Calculated properties

formula	symmetry	system	functional	remark	result	experimental value
Ca2MgO3	P-3m1	phosphorus incorporated on the oxygen sublattice (next to 3 Ca and 3 Mg), substitution level 1/12	r2SCAN	-	calculated largest energy gap near the Fermi level 2.339 eV; calculated E_gap (HOMO-LUMO) 0.372 eV	-
Ruddlesden-Popper Sr2TiO4	I4/mmm	silver incorporated on the titanium sublattice, substitution level 1/5	HSE06	doubtful	calculated largest energy gap near the Fermi level 1.754 eV	undoped Sr2TiO4 (I4/mmm): band gap = 3.5 eV (powder, UV-Vis against BaSO4)
NaCdSbS3	C2/c	neutral vacant sulfur site (6-fold site), 24-atom supercell	PBEsol	-	calculated largest energy gap near the Fermi level 0.612 eV; calculated E_gap (HOMO-LUMO) 0.612 eV	-
BaIn2S2Se2	Cccm	phosphorus incorporated on the sulfur sublattice, substitution level 1/8	HSE03	doubtful	calculated largest energy gap near the Fermi level 1.333 eV	-